Simulation summary

| crystal | space group | case | method | remark | volume [Å³/atom] | observed |
|---|---|---|---|---|---|---|
| TaSn2VTe7Se | Pm | P = 8 GPa | r2SCAN+D3(BJ) | - | 24.7 | - |
| Ba4Zr3TiO12 | P4/mmm | at 2 GPa | PET-OMAD-S (machine-learned potential) | - | 14.0 | - |
| AuPbSb | F-43m | - | HSE06 hybrid DFT | - | 27.3 | - |
| ZrGa2-type Al2Ti | - | - | N12 | - | 15.4 | volume = 16.09 Å³/atom (diffraction) |
| NiPtSi | P4/nmm | - | PET-OMat-S (machine-learned potential) | - | 12.9 | - |
| inverse perovskite SnSr3O | - | -2% isotropic strain within the (001) plane | TPSS | - | 26.8 | - |
| ZnSc2O | R-3m | - | r2SCAN+rVV10 | - | 15.1 | - |
| Ga3AlZn4Ca2 | C222 | - | DFT (PBEsol) | - | 18.5 | - |
| Zn5ZrSc4 | P4/mmm | - | HSE06 hybrid DFT | - | 18.8 | - |
| VNb4C4 | I4/m | - | DFT (PBEsol) | - | 11.6 | - |
| Ni2UP2 | P4/nmm | - | r2SCAN meta-GGA | - | 14.4 | - |
| GaPdSc | P-6m2 | - | DFT (PBEsol) | - | 16.9 | - |
| Rb2Te5 | C2/m | - | HSE06 hybrid DFT | - | 40.5 | - |
| ferroelectric lithium niobate | R3c | - | r2SCAN meta-GGA | - | 10.8 | volume = 10.62 Å³/atom (diffraction) |
| VMn3Se6 | R-3 | +0.8% biaxial strain in the (0001) plane | SevenNet-0 (machine-learned potential) | - | 21.0 | - |
| Cu2ZnSnS4 | I-4 | -3.6% uniaxial strain along [110] | vdW-DF2 | - | 22.6 | unstrained Cu2ZnSnS4 (I-4): volume = 20.02 Å³/atom (293 K, diffraction) |
| N-niobium pentoxide | C2/m | - | PET-MAD-S 1.6 (machine-learned potential) | - | 14.1 | Nb2O5 (C2/c): volume = 11.91 Å³/atom (diffraction) |
| SnNb3S5Se3 | P3m1 | - | r2SCAN+rVV10 | - | 21.5 | - |
| GaIn2Zr | I4/mmm | - | HISS+SOC | - | 20.4 | - |
| VW3 | Immm | -2.4% biaxial strain in the (010) plane | r2SCAN meta-GGA | - | 14.9 | - |
| CrVNb3N5 | R3m | - | HISS | - | 10.1 | - |
| Cs2AuBi | Cmcm | +3% biaxial strain in the (100) plane | HSE06 hybrid DFT | - | 47.6 | - |
| In2AgAu | P3m1 | P = 1 GPa | r2SCAN meta-GGA | doubtful: the cell's symmetry or starting geometry may have kept it from a lower structure | 20.9 | - |
| WZr4 | I4/m | - | GAM | - | 21.7 | - |
| cadmium titanate | I4/mcm | - | HSE06 hybrid DFT | - | 11.0 | CdTiO3 (Pna21): volume = 11.03 Å³/atom (diffraction) |
| AlTaGe | I4mm | - | HSE06 hybrid DFT | - | 16.2 | - |
| IrZr6Sb2 | P-62m | +2.4% isotropic strain within the (0001) plane | DFT (PBEsol) | - | 21.8 | - |
| CoIr2W | Amm2 | - | r2SCAN meta-GGA | - | 13.8 | - |
| ZnRu3Ta8 | P4/mmm | - | r2SCAN meta-GGA | - | 16.5 | - |
| Cr4CN | I-4m2 | - | DFT (PBEsol) | - | 9.5 | - |
| WMnSr2O6 | P2_1/c | +1.6% isotropic strain within the (100) plane | CHGNet 0.3.0 (machine-learned potential) | not the ground state | 13.7 | unstrained WMnSr2O6 (P21/c): volume = 12.92 Å³/atom (diffraction) |
| LiNi2Al | P4/mmm | - | DFT (PBEsol) | - | 11.1 | - |